[spin-polarised G0W0 from HSE06 (with PBEsol+U's spin-orbit coupling added)] KFeTi3O8 (Cm): conduction band edge spin splitting (HSE06+G0W0 with SOC) = 0.00 eV, Eg (HSE06+G0W0+SOC) = 4.45 eV, E(lowest empty d) − E_CBM (G₀W₀/HSE06 + SOC) = 0.00 eV
[r2SCAN meta-GGA] CaY2O (R-3m): formation enthalpy = -1.43 eV/atom
[r2SCAN meta-GGA] LiHgAsO4 (I-4), (213) surface: surface energy γ = 0.45 J/m²
[r2SCAN meta-GGA] (211) pyrochlore In2Ru2O7 surface (remark: may be polar): surface energy γ = 1.56 J/m²
[diffusion Monte Carlo on cohesion (with LDA's fixed nodes, against r2SCAN+rVV10)] low quartz (silica): change in cohesive energy on going from DFT to diffusion QMC = -0.06 eV/atom
[r2SCAN meta-GGA] (20-1) Y3C2 surface (C2/m): surface energy γ = 1.15 J/m²
[r2SCAN meta-GGA] CdInAlTe4 (I-4): formation enthalpy = -0.55 eV/atom
[PBEsol+DMFT at 600 K with J = 0.35 eV and a fixed double counting] eta-carbide Nb3Cr3C, j: 0.35, double counting: fixed, bands: pbesol, kelvin: 600: smaller of the magnetic-ion shares of the valence and conduction band edge states in DMFT, taken as 0 when no gap exists or a wide band sets it = 0.00 %
[r2SCAN meta-GGA] Ti5As3 (P63/mcm): bulk modulus B = 138 GPa
[r2SCAN+rVV10] AgBiSBr2 (Cmcm): formation enthalpy = -0.57 eV/atom
[a test of r2SCAN+U's magnetic order (no splitting calculated)] Co2Te3O8 (C2/c) (remark: not an altermagnet): average altermagnetic splitting ⟨ΔE⟩ from HSE06 = 0.000 eV
[r2SCAN+rVV10] CdGe2O5 (P-1): bulk modulus B = 150 GPa
[r2SCAN meta-GGA] MgAl (I41/amd): shear modulus G = 30 GPa, Young's modulus (Y) = 78 GPa
[r2SCAN meta-GGA] (11-20) NaBaAs surface (P-62m) (remark: may be polar): surface energy γ = 0.64 J/m²
[r2SCAN meta-GGA] (112) NdNi2Bi2 surface (P4/nmm), ISPIN = 1: surface energy γ = 0.73 J/m²
[r2SCAN meta-GGA] Fe2CoB2 (P4/mbm): max. atomic moment = 2.36 μ_B, magnetic polarization J = 1.68 T, absolute value of the spin polarization at EF = 45 %, energetic preference for ferromagnetism over the lowest-lying alternative ordering = 118 meV per magnetic atom
[r2SCAN meta-GGA] Hf2Ni3Al5 (Cmc21): shear modulus G = 74 GPa, Young's modulus (Y) = 190 GPa
[DFT (PBEsol)] Nb5Pd4P4 (I4/m): atomic volume = 14.7 Å3/atom [experiment: volume 14.86 Å³/atom (295 K, diffraction)]
[derived from r2SCAN and from the RPA on formation and cohesion (on r2SCAN's orbitals)] Sr5Si2Bi (I4/mcm): formation energy difference (RPA − DFT) = 0.055 eV/atom
[HSE06 hybrid DFT] Tl2GeS3 (P-1): theoretical direct band gap = 2.43 eV
[r2SCAN meta-GGA] TbPtIn5 (P4/mmm): atomic volume = 23.3 Å3/atom
[HSE06 hybrid DFT] Al3Si2P3 (R3m): theoretical band gap Eg = 1.33 eV
[r2SCAN meta-GGA] (101) Ti3GeO8 surface (C222): surface energy γ = 0.79 J/m²
[PBEsol+DMFT at 600 K] SrPbMnS4 (Fdd2): share of the density of states projected onto magnetic ions at the poorer edge of that gap = 4 %